{"compound": "monoclinic C12H16HgN2S8", "space_group": "C2/m", "method": "r²SCAN+D3(BJ)", "total (electronic + ionic) dielectric constant": 6}
{"compound": "tetragonal PdIrFe4Ge2", "space_group": "P-4m2", "method": "rev-vdW-DF2", "density of states N(E) averaged over approximately E_F ± 0.2 eV [states/eV per atom]": 0.650, "degree of spin polarisation around E_F [%]": -47.95, "max. atomic spin moment m_s [μ_B]": 2.631}
{"compound": "triclinic C16H8N2", "space_group": "P-1", "system": "at 3 GPa", "observed": "C16H8N2 (P-1) at ambient pressure: volume 10.38 Å³/atom (103 K, diffraction)", "method": "r²SCAN+D3(BJ)", "volume per atom [Å3/atom]": 9}
{"compound": "orthorhombic ZrGe3", "space_group": "Cmcm", "method": "PET-MAD-S 1.6 (machine-learned potential)", "incompressibility [GPa]": 102}
{"compound": "tetragonal BiNiPd6", "space_group": "P4/mmm", "system": "+2% uniaxial strain along [001], other dimensions held", "method": "PBEsol", "uniaxial normal stress (compression negative) [GPa]": 3.613}
{"compound": "Mg6SSeTe4", "space_group": "P3m1", "method": "mBJ", "m_e* [m_0]": 0.34}
{"compound": "tetragonal TiHfGe", "space_group": "P4/nmm", "system": "+2% biaxial strain in the (110) plane", "method": "PET-OMAD-S (machine-learned potential)", "volume per atom [Å3/atom]": 18}
{"compound": "rhombohedral AlIn6P5Sb2", "space_group": "R3m", "system": "-1.2% biaxial strain in the (0001) plane", "method": "r2SCAN", "relative change in the (0001) interplanar spacing [%]": 0.677}
{"compound": "orthorhombic V3Ta3Ti2", "space_group": "Immm", "system": "at 20 GPa", "method": "N12", "density of states N(E) averaged over approximately E_F ± 0.2 eV [states/eV per atom]": 1.515}
{"compound": "tetragonal Ni9MoAs2", "space_group": "P4/mmm", "method": "MACE-MPA-0 (machine-learned potential)", "volume per atom [Å3/atom]": 12}
{"compound": "tetragonal TiCa2GeO6", "space_group": "I4/m", "method": "evGW@r²SCAN", "theoretical smallest valence-to-conduction band gap at the same k-point [eV]": 6.204, "median optical transition energy E_med [eV]": 11.34}
{"compound": "trigonal AlPtLaO6", "space_group": "P312", "system": "-1% biaxial strain in the (10-10) plane", "method": "vdW-DF3-opt1", "density of states N(E) averaged over approximately E_F ± 0.2 eV [states/eV per atom]": 0.876}
{"compound": "orthorhombic C5H5Br2N", "space_group": "Pca2_1", "system": "at 6 GPa", "method": "HSE06+D3(BJ)", "theoretical electronic band gap [eV]": 3.0}
{"compound": "orthorhombic MnCa2O3", "space_group": "Immm", "method": "r²SCAN+rVV10", "remark": "doubtful", "hole effective mass m_h* harmonically averaged over directions [m_0]": 5.838}
{"compound": "Sc8TeS3", "space_group": "I4mm", "method": "r2SCAN", "E_form [eV/atom]": -1.2}
{"compound": "tetragonal NbO", "space_group": "I-4m2", "observed": "NbO (Pm-3m): formation enthalpy -406.12 kJ/mol (298 K)", "method": "rSCAN", "remark": "doubtful: it includes the strain energy of another functional's geometry", "E_form [eV/atom]": -1.7}
{"compound": "InN", "system": "+1.12% shear strain between [1-100] and [11-20]", "observed": "unstrained InN (P63mc): band gap 0.7 eV (approximate)", "method": "r2SCAN", "remark": "doubtful: the gap is so narrow that the bands may be crossed or inverted", "theoretical electronic band gap [eV]": 0.0}
{"compound": "brannerite-type V2ZnO6", "system": "+2% uniaxial strain along [001], other dimensions held", "observed": "unstrained V2ZnO6 (C2/m): band gap 2.09 eV (powder, diffuse reflectance)", "method": "vdW-DF-cx", "theoretical electronic band gap [eV]": 2.3}
{"compound": "trigonal TiMgF6", "space_group": "P-31c", "method": "PET-MAD-S 1.6 (machine-learned potential)", "polycrystalline shear modulus in the Voigt-Reuss-Hill approximation [GPa]": 37.83, "E_Hill [GPa]": 83.20, "elastic stiffness c11 [GPa]": 63.79, "elastic stiffness c12 [GPa]": 4.91, "elastic stiffness c13 [GPa]": 20.45, "elastic stiffness c33 [GPa]": 111.8}
{"compound": "orthorhombic Cu4Au5Pd", "space_group": "Cmmm", "method": "vdW-DF3-opt2", "E_form [eV/atom]": -0.1}
{"compound": "KLaBr4", "space_group": "P4/mmm", "method": "LDA+SOC", "incompressibility [GPa]": 30}
{"compound": "LiBa2CuP2", "space_group": "P-6m2", "method": "mBJ", "theoretical smallest valence-to-conduction band gap at the same k-point [eV]": 1.065}
{"compound": "tetragonal LiCaSeF", "space_group": "P4/nmm", "method": "r2SCAN", "m_e* [m_0]": 0.45}
{"compound": "tetragonal Zr4CoN5", "space_group": "I4/m", "system": "spins alternating (101) planes", "method": "HISS", "remark": "doubtful: it includes the strain energy of another functional's geometry", "relative energy (reference: run with ferromagnetic initial moments) [meV per Co atom]": -4.56}